ZrPtGe in F-43m, #216 was studied in DFT (LDA), where its bulk modulus B_0 equals 167 GPa.
Within DFT-PBEsol, B2 TiRe is found to have a bulk modulus B_0 of 251 GPa.
HfTaNb2N4 in P-6m2, #187 was studied in PET-MAD-S 1.6 (machine-learned potential), where its bulk modulus B_0 equals 248 GPa.
In the lab, NbC (Fm-3m) shows a bulk modulus of 296 GPa. rocksalt NbC in Fm-3m, #225 was studied in DFT-PBEsol, where its bulk modulus B_0 equals 322 GPa.
Within PET-OMat-S (machine-learned potential), GaAlP2 in P-4m2 is found to have a bulk modulus B_0 of 78 GPa.
Within DFT-PBE, Na4H3F in Pm-3m, #221 is found to have a bulk modulus B_0 of 28 GPa.
Experimentally, unstrained CaSe (Fm-3m) has a bulk modulus of 51 GPa. B1 CaSe (under uniaxial strain of +2% in the [001] direction) was studied in DFT-PBEsol, where its bulk modulus B_0 equals 49 GPa.
ordered Ga0.5Al0.5N in P4/mmm, #123 (under uniaxial strain of +0.75% in the [110] direction) was studied in DFT-PBEsol, where its bulk modulus B_0 equals 245 GPa.
Within PET-OMAD-S (machine-learned potential), SrZn5 in P6/mmm, #191 is found to have a bulk modulus B_0 of 63 GPa.
Measurements on SrWO4 (I41/a) find a bulk modulus of 63 GPa (scheelite, powder, ADXRD in diamond-anvil cell). Within PET-OMAD-S (machine-learned potential), scheelite SrWO4 is found to have a bulk modulus B_0 of 69 GPa.
ordered Zn0.25Hg0.75Te in P-43m, #215 was studied in DFT-PBEsol, where its bulk modulus B_0 equals 44 GPa.
A15 Nb3In was studied in DFT-PBEsol, where its bulk modulus B_0 equals 169 GPa.
Experimentally, Sn (diamond cubic (alpha), Fd-3m) at ambient pressure has a bulk modulus of 43 GPa. α-Sn in Fd-3m, #227 (at p = 2 GPa) was studied in PET-OMAD-S (machine-learned potential), where its bulk modulus B_0 equals 47 GPa.
When Ru (P63/mmc) at ambient pressure is measured, the bulk modulus is 321 GPa. hexagonal close-packed Ru (at p = 4.5 GPa) was studied in DFT (LDA), where its bulk modulus B_0 equals 394 GPa.
Within DFT-PBEsol, NaInS2 in R-3m, #166 is found to have a bulk modulus B_0 of 51 GPa.
Experimentally, BaO (Fm-3m) has a bulk modulus of 72 GPa (rock salt, 280 K, adiabatic, Hill average of single-crystal constants, ultrasonic pulse). Within DFT-PBE, rocksalt BaO in Fm-3m, #225 is found to have a bulk modulus B_0 of 71 GPa.
Within PET-OMAD-S (machine-learned potential), rutile-type OsO2 (at p = 5 GPa) is found to have a bulk modulus B_0 of 308 GPa.
In experiments on Hf (hcp, P63/mmc), the bulk modulus is 109 GPa (polycrystal, 298 K). fcc Hf was studied in DFT-PBEsol, where its bulk modulus B_0 equals 109 GPa.
Measurements on RbCl (Fm-3m) find a bulk modulus of 15.6 GPa (ultrasonic). Within DFT-PBE, rocksalt RbCl is found to have a bulk modulus B_0 of 14 GPa.
In the lab, AlAs (F-43m) shows a bulk modulus of 74 GPa (X-ray diffraction in a diamond anvil cell). wurtzite AlAs in P63mc was studied in PET-OMAD-S (machine-learned potential), where its bulk modulus B_0 equals 70 GPa.
HfRuPdSi2 in I-4m2 was studied in PET-OMAD-S (machine-learned potential), where its bulk modulus B_0 equals 188 GPa.
Within DFT-PBEsol, AgCuAl in F-43m, #216 is found to have a bulk modulus B_0 of 101 GPa.
inverse perovskite Sr3NSb was studied in PET-OMAD-S (machine-learned potential), where its bulk modulus B_0 equals 50 GPa.
Measurements on MgSiO3 (R-3) find a bulk modulus of 212 GPa (ilmenite, adiabatic). akimotoite (MgSiO3) in R-3, #148 was studied in DFT-PBEsol, where its bulk modulus B_0 equals 202 GPa.
Within PET-OMAD-S (machine-learned potential), ordered In0.25Ga0.5Al0.25As in I-42m, #121 is found to have a bulk modulus B_0 of 61 GPa.
ordered Ga0.5Al0.5Sb in P-4m2, #115 was studied in PET-OMAD-S (machine-learned potential), where its bulk modulus B_0 equals 48 GPa.
Measurements on GaN (wurtzite, P63mc) find a bulk modulus of 187 GPa (high-pressure X-ray diffraction). Within DFT-PBEsol, wurtzite GaN ((0001) plane strained biaxially by -2%) is found to have a bulk modulus B_0 of 215 GPa.
Experimentally, Cr (bcc, Im-3m) at ambient pressure has a bulk modulus of 162.9 GPa (300 K). Within PET-OMAD-S (machine-learned potential), Cr in Im-3m, #229 (at p = 8 GPa) is found to have a bulk modulus B_0 of 284 GPa.
Within EAM (force field), Fe3Ag in Pm-3m, #221 is found to have a bulk modulus B_0 of 112 GPa.
In experiments on unstrained BaSe (Fm-3m), the bulk modulus is 39.6 GPa (298 K, isothermal). Within DFT-PBEsol, rock-salt BaSe in Fm-3m (-2% biaxial strain in the (001) plane) is found to have a bulk modulus B_0 of 47 GPa.
Within DFT-PBEsol, half-Heusler ScNiSb in F-43m is found to have a bulk modulus B_0 of 115 GPa.
Zn3In2 in R-3m, #166 was studied in DFT-PBEsol, where its bulk modulus B_0 equals 51 GPa.